At the DFT-PBE level, K8SeS3 (space group Pm-3m) shows a mean electron mass of 0.35 electron masses.
According to DFT-PBEsol, a neutral N vacancy (site 1 of 2) in beta-Ge3N4 (space group P63/m) (28-atom cell) (remark: doubtful) has a net spin moment of the cell of 0.481 μB and a largest spin moment on one atom of 0.053 μB.
According to DFT-PBEsol, a (001) film of InTaO4 (about 8 Å thick) has an ionization potential of 6.62 eV.
At the DFT-PBEsol level, a neutral missing oxygen atom (site 4 of 5) in SiO$_2$ (space group C2) (24-atom cell, O-rich growth conditions) (remark: doubtful) shows a defect formation energy of 5.70 eV.
According to DFT (LDA), the (0001) surface plane of Ru$_3$Ga (space group P6$_3$/mmc) (film 10.8 angstroms in thickness) has a computed band gap of 0.00 eV.
According to SCAN, the (110) surface plane of half-Heusler TaFeSb (film 18.9 angstroms in thickness) (remark: doubtful) has a computed band gap of 0.00 eV. In experiments on bulk TaFeSb (F-43m), the band gap is 0.53 eV (room-temperature FTIR reflectance).
At the DFT-PBE level, the (100) surface of NaMnP (space group P4/nmm) (7.5 Å film) shows a work function of 3.30 eV.
According to DFT-r2SCAN, HfZrTi$_2$NbN$_5$ (space group Imm2) has a volume of 10.8 Å³ per atom.
At the DFT-PBEsol level, a (10$\bar{1}$1)-oriented slab of Te (thickness ~10 Å, S replacing the outermost Te atoms) shows a computed smallest direct gap of 0.552 eV.
At the PBEsol+D3(BJ) level, substitutional lead on the gallium site in InGaSSe (space group P$\bar{6}$m2) (12.5% Pb doping) (remark: doubtful: the moment doesn't fit the electron count, so bands are partly filled on this k-mesh) shows a computed gap between filled and empty levels of 0.000 eV.
According to MACE-MPA-0 (machine-learned potential), the (001) surface plane of RuO$_2$ (space group P4$_2$/mnm) (film 9.4 angstroms in thickness) has a surface energy of 1.67 J/m².
According to PET-OMat-S (machine-learned potential), MgSiAs2 (space group P3m1) has a shear modulus (Hill average) of 16.25 GPa, a Young's modulus (Hill average) of 43.88 GPa, an elastic constant C11 of 63.23 GPa, an elastic constant C12 of 44.63 GPa, an elastic constant C13 of 31.27 GPa and an elastic constant C33 of 102.2 GPa.
According to WC, the (100) surface plane of ordered In$_{0.6}$Ga$_{0.4}$As (space group Imm2) (film 8.4 angstroms in thickness) (remark: doubtful: it includes the strain energy of another functional's geometry) has a surface energy of 0.61 J/m².
At the DFT-PBEsol level, V$_5$S$_4$ (space group I4/m) shows a density of states within about 0.4 eV of the Fermi level of 0.613 states/eV per atom.
At the DFT (LDA) level, a two-dimensional crystal of 2H-WSSe (2-layer) (remark: doubtful) shows an electron affinity of 4.86 eV.
At the DFT-r2SCAN level, a neutral missing tin atom (site 2 of 2) in EuSn$_3$ (space group P4/mmm) (32-atom cell, Eu-rich growth conditions) (remark: doubtful: it includes the strain energy of another functional's geometry) shows a defect formation energy of 0.03 eV.
According to DFT (LDA), a neutral missing niobium atom in VNbS$_4$ (space group P$\bar{6}$m2) (supercell of 24 atoms) has a density of states within about 0.4 eV of the Fermi level of 0.651 states/eV per atom, a net spin moment of the cell of 0.022 μB and a largest spin moment on one atom of 0.006 μB.
At the PBE+D3(BJ) level, a two-dimensional crystal of WSeTe (space group R3m) (3-layer) (remark: doubtful) shows an ionization potential of 3.59 eV.
According to DFT-HSE06, PbS (space group P6$_3$mc) has a computed band gap of 0.94 eV. As measured, PbS (phase not stated) has a band gap of 0.41 eV (bulk crystal).
At the DFT-PBE level, CaF2-type CoSi$_2$ shows a density of states within about 0.4 eV of the Fermi level of 0.348 states/eV per atom.
At the DFT-PBEsol level, substitutional iodine on the tellurium site in ordered HgS$_{0.5}$Te$_{0.5}$ (space group R3m) (1 in every 7 substituted) shows a lattice constant a of 4.402 Å, a lattice constant c of 21.66 Å, a mean distance from the doped site to its 4 nearest neighbours of 3.050 Å and a change in volume per atom of 1.196 %.
According to PW91, the (110) surface plane of rock-salt TlBr (film 18.6 angstroms in thickness) has an electron affinity of 2.99 eV.
According to DFT (LDA), the (001) surface plane of NbH (space group I4/mmm) (film 11.8 angstroms in thickness) has a work function of 3.44 eV.
At the PET-MAD-S 1.6 (machine-learned potential) level, Ta$_2$VC$_3$ (space group I4/mmm) shows a volume of 10.5 Å³ per atom.